{"formula": "Ag3NpO4", "sg": "Fmmm", "xc": "SevenNet-l3i5 (machine-learned potential)", "remark": "without LO-TO splitting", "highest phonon wavenumber at q = 0 (without LO–TO splitting) [1/cm]": 522}
{"formula": "Al4FeY2Ge2", "sg": "I4/mmm", "xc": "OFR2", "remark": "doubtful: it includes the strain energy of another functional's geometry", "formation enthalpy [eV/atom]": -0.62}
{"formula": "Sc6Ru3Rh2", "sg": "Immm", "xc": "PBEsol", "formation enthalpy [eV/atom]": -0.63}
{"formula": "Cu4AgPt3", "sg": "Pmm2", "case": "-2% uniaxial deformation along [010]", "xc": "r²SCAN+D3(BJ)-ATM", "average DOS within approximately ±0.2 eV of the Fermi level [states/eV per atom]": 0.445, "ΔE vs. the undeformed cell [meV/atom]": 1.012, "uniaxial stress (tension positive) [GPa]": -1.230}
{"formula": "Ni3Pd3Fe2", "sg": "Pm", "case": "-1.5% (001) biaxial strain", "xc": "PBEsol", "longest Fe–X distance (X = first-shell neighbor) [Å]": 2.626, "(001) out-of-plane strain [%]": 1.149}
{"formula": "CrTa2ZrC4", "sg": "R3m", "xc": "MACE-MPA-0 (machine-learned potential)", "VRH shear modulus G [GPa]": 180.1, "Young's modulus (Voigt–Reuss–Hill average) [GPa]": 451.2, "second-order elastic constant C11 [GPa]": 532.6, "second-order elastic constant C12 [GPa]": 176.7, "second-order elastic constant C13 [GPa]": 195.4, "second-order elastic constant C33 [GPa]": 537.2}
{"formula": "Y3MgLi2S6", "sg": "C2/m", "xc": "PET-MAD-S 1.6 (machine-learned potential)", "cell volume per atom [Å3/atom]": 19.9}
{"formula": "CO2", "sg": "Pnma", "case": "at 1 GPa", "xc": "r2SCAN", "CBM effective mass [m₀]": 0.75}
{"formula": "GaSeBr7", "sg": "Pc", "xc": "rev-vdW-DF2", "cell volume per atom [Å3/atom]": 33.5, "expt.": "volume = 33.69 Å³/atom (208 K, diffraction)"}
{"formula": "BiCu3Se4", "sg": "P-43m", "xc": "MACE-MPA-0 (machine-learned potential)", "formation enthalpy [eV/atom]": -0.20}
{"formula": "C4H4O2", "sg": "P-1", "xc": "HSE06+D3", "remark": "without LO-TO splitting", "highest phonon wavenumber at q = 0 (without LO–TO splitting) [1/cm]": 3138}
{"formula": "SrYAgSe3", "sg": "Cmcm", "case": "+1% biaxial strain in the (100) plane", "xc": "r2SCAN", "theoretical minimum vertical band gap [eV]": 1.971}
{"formula": "SrPbPBr", "sg": "Pmm2", "xc": "LDA", "remark": "doubtful: the gap is so narrow that the bands may be crossed or inverted", "theoretical band gap [eV]": 0.08}
{"formula": "SrPdNiGa5", "sg": "Imm2", "xc": "PBEsol", "cell volume per atom [Å3/atom]": 17.7}
{"formula": "ZnBa4O5", "sg": "I4", "xc": "rigid-ion Morse (force field)", "remark": "doubtful: it relaxed to a cell whose proportions differ from the given one's by over 8%; without LO-TO splitting", "highest phonon wavenumber at q = 0 (without LO–TO splitting) [1/cm]": 473}
{"formula": "Zn10Au3AgMg2", "sg": "Cm", "xc": "PBEsol", "cell volume per atom [Å3/atom]": 15.7}
{"formula": "ordered In0.625Ga0.375As", "sg": "Pmm2", "case": "Pmm2 configuration, 38% heteroatomic pairs", "xc": "WC", "remark": "doubtful: it includes the strain energy of another functional's geometry", "formation enthalpy [eV/atom]": -0.22}
{"formula": "Rb3VTe4", "sg": "I-43m", "xc": "PBEsol", "reciprocal of the direction-averaged inverse hole effective mass [m₀]": 0.691, "second-order elastic constant C11 [GPa]": 26.92, "second-order elastic constant C12 [GPa]": 5.02, "second-order elastic constant C44 [GPa]": -3.70}
{"formula": "ZnCu3Ni4", "sg": "I4/mmm", "xc": "MACE-MPA-0 (machine-learned potential)", "second-order elastic constant C44 [GPa]": 116.8, "ν (Hill average)": 0.388, "longitudinal acoustic velocity (polycrystalline average) [km s⁻¹]": 4.813, "transverse sound velocity vt of the polycrystalline aggregate [km s⁻¹]": 2.059, "Debye temperature ΘD from the average sound velocity [K]": 306.0}
{"formula": "V2HfSe6", "sg": "C2/m", "xc": "r²SCAN+rVV10", "formation enthalpy [eV/atom]": -1.05}
{"formula": "Ti3MgN", "sg": "Pm-3m", "xc": "LDA", "average DOS within approximately ±0.2 eV of the Fermi level [states/eV per atom]": 0.649, "VRH shear modulus G [GPa]": 93.77, "Young's modulus (Voigt–Reuss–Hill average) [GPa]": 235.2, "second-order elastic constant C11 [GPa]": 289.1, "second-order elastic constant C12 [GPa]": 94.27, "second-order elastic constant C44 [GPa]": 91.40}
{"formula": "TaGa2SbO8", "sg": "Cmmm", "xc": "MACE-MPA-0 (machine-learned potential)", "cell volume per atom [Å3/atom]": 11.3}
{"formula": "ordered Hg0.5Mg0.25Zn0.25Se", "sg": "Fmm2", "xc": "PBEsol", "cell volume per atom [Å3/atom]": 26.5}
{"formula": "Co5Y2As2", "sg": "P4/mmm", "case": "using the Y2Co5P2 cell parameters", "xc": "HSE06", "average DOS within approximately ±0.2 eV of the Fermi level [states/eV per atom]": 0.186, "spin polarisation near the Fermi level [%]": -5.06, "maximum local spin moment [μ_B]": 1.801}